Calculated properties

[RPBE] TiTaO4 (Cmmm, #65): maximum local spin moment = 0.598 μB
[GGA-PBE] NaLiTaNbO6 (R3, #146): mean atomic volume = 11.7 A^3/atom
[GGA-PBE] Ba2PbTi3O9 (P3m1, #156): theoretical bandgap energy = 2.60 eV
[GGA-PBEsol] Li15Si4 (I-43d): lattice parameter along the a axis = 10.59 Å [experimental value: a = 10.731 Å (295 K, synchrotron powder XRD at ambient pressure)]
[GGA-PBEsol] Sc4Sb4Se8TeS3, 2D form (remark: doubtful): CBM depth below vacuum = 3.86 eV
[LAK] AlGa5Se6, 2D form (remark: doubtful): IP = 6.09 eV
[r²SCAN] rock-salt magnesia(001), 8.3 Å slab: γ_surf = 1.10 J/m2 [experimental value: surface energy 1.2 J/m² ((001) face, extrapolated to 0 K, cleavage or contact angle)]
[GGA-PBE] LiMg (Amm2, #38), neutral H interstitial defect, -1.5% biaxial strain in the (10-10) plane, 32-atom supercell: N(E) within ~0.4 eV of E_F = 0.424 states/eV per atom
[GGA-PBEsol] Al5P2As2Sb (Imm2, #44), Sn atom occupying a P lattice site (site 1 of 2), on 1 of 6 sublattice sites: theoretical maximum bandgap in the neighbourhood of the Fermi energy = 0.814 eV, theoretical HOMO-LUMO energy gap ΔE_HL = 0.000 eV
[PBE+D3(BJ)] SnMgO2(010) (P21/m, #11), 7.0 Å slab (remark: doubtful: it includes the strain energy of another functional's geometry): γ_surf = 0.97 J/m2
[GGA-PBE] InAlAsSb(11-20) (R3m, #160), 4.4 Å slab: CBM depth below vacuum = 3.67 eV
[GGA-PBE] YSc4N5(100) (C2/m, #12), 14.1 Å slab: IP = 3.81 eV